Task: estimate the MACE-MPA-0 (machine-learned potential) result for MoPd$_{2}$Ti$_{3}$ (P$\bar{3}$m1).
Answer: average volume per atom 15.7 Å3/atom

Q: What does PBEsol give for Cr5NiTe8 (P2/m) (-0.5% biaxial strain in the (001) plane)?
A: The average volume per atom is 21.9 Å3/atom.

Q: What does MACE-MPA-0 (machine-learned potential) give for BGaMn (Cmmm)?
A: The average volume per atom is 11.0 Å3/atom.

Q: What does PBEsol give for BaNi$_{2}$O$_{3}$ (Cmmm)?
A: The average volume per atom is 14.2 Å3/atom.

Task: estimate the PBEsol result for AgCo$_{3}$Ni$_{2}$Sb$_{6}$ (R$\bar{3}$).
Answer: average volume per atom 17.4 Å3/atom

Measurements on unstrained Ti4AlN3 (P63/mmc) find a volume of 11.33 Å³/atom (diffraction).
Q: What does r²SCAN+D3(BJ) give for Ti4AlN3 (P63/mmc) (+3% biaxial strain in the (10-10) plane)?
A: The average volume per atom is 11.6 Å3/atom.

Q: What does PET-OMat-S (machine-learned potential) give for NbPt$_{2}$V (P4/mmm)?
A: The average volume per atom is 15.4 Å3/atom.

Q: What does r2SCAN give for Mg$_{2}$P$_{2}$Sr (I4/mmm)?
A: The average volume per atom is 22.6 Å3/atom.

Q: What does r2SCAN give for Cr$_{2}$Mn (C2/m)?
A: The average volume per atom is 11.0 Å3/atom.

Q: What does LDA give for MoS$_{2}$Te$_{2}$Ti (P$\bar{6}$m2)?
A: The average volume per atom is 20.7 Å3/atom.

Task: estimate the SevenNet-l3i5 (machine-learned potential) result for YAlO2S (P4mm) (-2.4% biaxial strain in the (001) plane).
Answer: average volume per atom 14.3 Å3/atom

Q: What does r2SCAN give for AlPt$_{4}$Zn$_{3}$ (I4/mmm)?
A: The average volume per atom is 14.2 Å3/atom.

Q: What does PBEsol give for AuIrMo (P2$_{1}$/m)?
A: The average volume per atom is 15.2 Å3/atom.

Q: What does r2SCAN give for ordered Sn$_{0.5}$Ge$_{0.5}$Se (P4/mmm)?
A: The average volume per atom is 24.8 Å3/atom.

Q: What does revTPSS give for Hg$_{3}$MgSe$_{3}$Te (Amm2)?
A: The average volume per atom is 30.5 Å3/atom.

Q: What does MACE-MPA-0 (machine-learned potential) give for AlLiNbRh (F$\bar{4}$3m)?
A: The average volume per atom is 14.5 Å3/atom.

Q: What does r2SCAN give for GaPdPt$_{2}$Sc$_{4}$ (R$\bar{3}$m)?
A: The average volume per atom is 18.0 Å3/atom.

Task: estimate the SevenNet-l3i5 (machine-learned potential) result for B$_{2}$K$_{4}$LiNaP$_{4}$ (Cm).
Answer: average volume per atom 26.5 Å3/atom

Q: What does r2SCAN give for Ge2SnSiO8 (Pmmm) (-1% uniaxial strain along [001])?
A: The average volume per atom is 9.6 Å3/atom.

Q: What does MS-B86bl give for AlLu$_{4}$Mg$_{3}$ (P4/mmm)?
A: The average volume per atom is 24.7 Å3/atom.

Q: What does PBEsol give for C$_{7}$GeSi$_{6}$ (Imm2)?
A: The average volume per atom is 10.6 Å3/atom.

Q: What does HSE06 give for MgGa2SiAs4 (Fmm2)?
A: The average volume per atom is 23.1 Å3/atom.

As measured, C18H8N4O2 (P21/c) has a volume of 10.16 Å³/atom (296 K, diffraction).
Q: What does r²SCAN+D3(BJ) give for C$_{18}$H$_{8}$N$_{4}$O$_{2}$ (P2$_{1}$/c)?
A: The average volume per atom is 9.7 Å3/atom.

Q: What does PBEsol give for C$_{4}$CoY$_{3}$ (C2/m)?
A: The average volume per atom is 14.0 Å3/atom.

Q: What does PBEsol give for In2VF6 (C2/m) (spins ferromagnetic)?
A: The average volume per atom is 16.3 Å3/atom.

Task: estimate the r2SCAN result for Ce2Co2SnGeH2 (P4mm).
Answer: average volume per atom 15.6 Å3/atom

Q: What does PBEsol give for GeHf$_{2}$ (I4/mcm) (+0.5% uniaxial strain along [001])?
A: The average volume per atom is 18.8 Å3/atom.

Q: What does r²SCAN+SOC give for AlCu$_{4}$Lu$_{5}$ (P4/mmm)?
A: The average volume per atom is 19.5 Å3/atom.

Task: estimate the HSE06 result for NbO$_{6}$VZn (Cm) (+1% uniaxial strain along [100]).
Answer: average volume per atom 11.8 Å3/atom

Task: estimate the r2SCAN result for HfTi3WC5 (R3m).
Answer: average volume per atom 10.7 Å3/atom

Task: estimate the PBEsol result for Al$_{4}$B$_{3}$GaSb$_{8}$ (Cm).
Answer: average volume per atom 24.7 Å3/atom

Q: What does PET-MAD-S 1.6 (machine-learned potential) give for GeInTe$_{2}$ (R$\bar{3}$m)?
A: The average volume per atom is 28.4 Å3/atom.